- PdHfSi (space group Pnma, No. 62): DFT-PBEsol cell volume per atom 15.7 Å^3/atom; vs expt.: volume 16.05 Å³/atom (diffraction)